Simulation summary

[rVV10] BiBr3 [C2/m, #12]: cell volume per atom = 35.6 A^3/atom; vs experiment: volume 36.37 Å³/atom (diffraction)
[r2SCAN+D3(BJ)-ATM] Bi2LuNaO6 [R3, #146]: formation energy = -1.92 eV/atom
[DFT-r2SCAN] TiGeO4 [I-4m2], -3.6% biaxial strain in the (110) plane: frequency of the lowest Γ-point optical mode (negative values denote imaginary frequencies) = 180.4 cm^-1, ⟨ε∞⟩ = 4.841, direction-averaged n(0) = 2.200
[mTASK] ZnHg2 [P-3m1, #164] (remark: doubtful): average Fermi velocity = 13.33 10⁵ m/s
[HISS] VS2 [R3m, #160], -2.4% uniaxial strain along [1-100]: magnetic moment per atom = 0.33 μB per atom
[DFT-r2SCAN] CdPb3S2Se2 [R3m, #160], -4.5% uniaxial strain along [11-20]: cell volume per atom = 26.4 A^3/atom
[DFT (LDA)] L21 InPd2Mn, +1.5% biaxial strain in the (001) plane, other dimensions held: magnetic moment per atom = 1.00 μB per atom
[MACE-MPA-0 (machine-learned potential)] Ca2SrBaP2O [I4mm, #107], -0.5% uniaxial strain along [001]: energy relative to the unstrained structure = 0.187 meV/atom, longitudinal stress in uniaxial tension (+) or compression (−) = -0.489 GPa
[GFN1-xTB (tight binding)] Sn2GeSi [P-4m2, #115]: C44 = 19.20 GPa, VRH Poisson's ratio = 0.389, HV (empirical estimate) = 2.391 GPa, polycrystalline longitudinal sound velocity = 4.156 km s⁻¹, transverse sound velocity vt of the polycrystalline aggregate = 1.775 km s⁻¹, ΘD (elastic) = 196.8 K
[DFT-r2SCAN] LiLaScCd [F-43m]: mean density of states in a window of roughly ±0.2 eV centred on EF = 1.267 states/eV per atom, average Fermi velocity = 2.384 10⁵ m/s
[MACE-MPA-0 (machine-learned potential)] SnNiCu [P4/nmm, #129]: formation energy = -0.09 eV/atom
[WC] ScRbSbH [P3m1, #156]: formation energy = -0.45 eV/atom
[DFT-r2SCAN] AuCrTe4 [P2/m, #10] (remark: not the ground state): mean density of states in a window of roughly ±0.2 eV centred on EF = 0.139 states/eV per atom, spin polarisation of the electronic states near the Fermi level = 5.37 %, highest spin magnetic moment among all atomic sites = 3.241 Bohr magnetons
[evGW@r2SCAN] SnGeO3 [R-3, #148]: computed bandgap = 3.85 eV
[PET-OMAD-S (machine-learned potential)] Mo2W8NbTa [Cm, #8]: cell volume per atom = 15.9 A^3/atom
[DFT-PBEsol] ScZrRu2 [P4/mmm]: intrinsic resistivity at 300 K = 3.7 μΩ-cm
[PET-OMat-S (machine-learned potential)] SnCd2MgO4 [R3m, #160] (remark: without LO-TO splitting): highest phonon wavenumber at q = 0 (without LO–TO splitting) = 534 cm^-1
[HSE06+D3(BJ)] BiSbS3 [Pmn21], on the lattice of BiSbSe3: computed Eg (direct) = 1.961 eV
[rMS-RPBEl] ScLuLa6O2 [Fm-3m, #225]: mean density of states in a window of roughly ±0.2 eV centred on EF = 0.811 states/eV per atom
[r2SCAN+SOC] AlCu2Mg2 [Immm, #71]: formation energy = -0.15 eV/atom
[DFT-r2SCAN] GaCd2NaSe4 [I-42m, #121]: cell volume per atom = 27.8 A^3/atom
[PET-OMat-S (machine-learned potential)] Ga3Y4Si [Cm, #8]: bulk modulus = 71 GPa
[PBEsol+DMFT] RuSi [P21/c, #14]: largest lasting magnetic moment of any d shell in the paramagnetic regime = 0.095 Bohr magnetons, max. d-shell μ_inst = 1.438 Bohr magnetons, quasiparticle mass enhancement 1/Z = 1.126
[HISS] CdZnFe2Ti8 [I4/mmm, #139], +0.75% uniaxial strain along [001]: computed bandgap = 0.00 eV
[r2SCAN+D3(BJ)] laitakarite (Bi4Se3) [R-3m]: lattice parameter along the a axis = 4.268 Å, unit-cell parameter c = 40.78 Å, density = 8.306 g/cm3, mean nearest-neighbour distance = 2.946 Å, min. Se–1NN distance = 2.884 Å, distance from Se to its farthest first-shell neighbor = 3.084 Å; vs experiment: a = 4.27, c = 39.97 Å (laitakarite type)
[DFT-PBEsol] AgCuZnSiS4 [I-4] (remark: doubtful): εs = 9.9
[revTPSS] PbAuNaSe2 [P2/c, #13] (remark: doubtful: it includes the strain energy of another functional's geometry): formation energy = -0.52 eV/atom
[GAM] Sr2RhGa [R3m]: cell volume per atom = 33.3 A^3/atom
[DFT-r2SCAN] Sn2PbCdTe4 [P2/m, #10]: density = 6.946 g/cm3, mean nearest-neighbour distance = 3.142 Å, lattice parameter along the a axis = 7.738 Å, lattice constant b = 4.495 Å, unit-cell parameter c = 7.784 Å, β (conventional cell) = 109.5 deg
[DD-r2SCANH] GdCuO2 [P63/mmc]: highest spin magnetic moment among all atomic sites = 6.947 Bohr magnetons
[HISS] PtAl3 [P21/m]: computed bandgap = 0.00 eV
[r2SCAN+rVV10] Sn3Rh4Nb4Sb [P-43m, #215]: mean density of states in a window of roughly ±0.4 eV centred on EF = 0.864 states/eV per atom